- MnCN2 (space group No. 194): r2SCAN (remark: not the ground state) calculated band gap 0.97 eV [measured: MnCN2 (R-3m): band gap = 3.4 eV (powder, 295 K, N K-edge X-ray emission and absorption)]